First-principles data

Measurements on YSi2 (P6/mmm) find a volume of 17.53 Å³/atom (diffraction). We ran DFT (r2SCAN) on ThSi2-type YSi2 (I41/amd) and found that its volume is 19.2 Å³/atom. We ran DFT (r2SCAN) on the yttrium cobalt silicide YCo$_9$Si$_4$ (I4/mcm, no. 140) and found that its volume is 12.1 Å³/atom.